2H-MoTe$_2$, freestanding sheet, 2 monolayers by r²SCAN+rVV10 → electron affinity χ 3.92 eV; vs lab value: MoTe2 (P63/mmc): electron affinity = 4.14 eV (film, 5.6 nm, UPS valence edge combined with the Tauc gap)
SnPbS$_2$ (P4/mmm, no. 123), (110) surface, thickness t = 5.8 Å by PBEsol → electron affinity χ 2.99 eV